DFT results

Calculations on NiAl (#187) with MACE-MPA-0 (machine-learned potential) yield a cell volume per atom of 12.4 Å³/atom. Measurements on NiAl (Pm-3m) find a volume of 11.96 Å³/atom (diffraction).
Calculations on Rh (#225) with r2SCAN yield a cell volume per atom of 13.8 Å³/atom. Experiment gives Rh (Fm-3m) a volume of 13.75 Å³/atom (diffraction).
With PBE, we obtain for ordered Ga0.4Al0.6P0.6As0.4 (#8) a cell volume per atom of 21.9 Å³/atom.
Calculations on MoSeTe (#156) (P = 2 GPa) with PBE+D3(BJ) yield a cell volume per atom of 21.0 Å³/atom.
With PBE, we obtain for CoZn5O6 (#8) (remark: not the ground state) a cell volume per atom of 12.3 Å³/atom.
Calculations on spinel ZnCr2S4 (Fd-3m) with PET-OMat-S (machine-learned potential) yield a cell volume per atom of 18.1 Å³/atom. In the lab, it shows a volume of 17.72 Å³/atom (diffraction).
Calculations on cubic perovskite SrNbO3 (Pm-3m) with CHGNet 0.3.0 (machine-learned potential) yield a cell volume per atom of 13.7 Å³/atom. As measured, SrNbO3 (Pnma) has a volume of 13.07 Å³/atom (diffraction).
With PBEsol, we obtain for Au2O3 (#43) a cell volume per atom of 13.1 Å³/atom. As measured, it has a volume of 12.95 Å³/atom (diffraction).
Calculations on ordered Mg0.5Zn0.5O (#156) (P3m1 configuration, 17% heteroatomic pairs) with MACE-MPA-0 (machine-learned potential) yield a cell volume per atom of 12.3 Å³/atom.
With PBEsol, we obtain for ordered Ga0.5Al0.5P0.5Sb0.5 (#25) ((010) plane strained biaxially by +2%) a cell volume per atom of 25.0 Å³/atom.
With PBE+U, we obtain for Ni2Ti2O7 (#12) a cell volume per atom of 12.1 Å³/atom.
Calculations on ZrW3S8 (Pmm2) with GFN1-xTB (tight binding) (remark: doubtful: it relaxed to a cell whose proportions differ from the given one's by over 8%) yield a cell volume per atom of 18.0 Å³/atom.
With SevenNet-0+D3(BJ) (machine-learned potential), we obtain for LiAgTa2O6 (#146) a cell volume per atom of 11.6 Å³/atom.
Calculations on SiCO4 (#5) (P = 7.5 GPa) with PET-OMAD-S (machine-learned potential) yield a cell volume per atom of 11.0 Å³/atom.
With r2SCAN, we obtain for Y2PtZn (#123) ((001) plane strained biaxially by -0.5%) a cell volume per atom of 21.8 Å³/atom.
With LDA, we obtain for Sr3Ru2O5Br2 (I4/mmm) a cell volume per atom of 16.1 Å³/atom.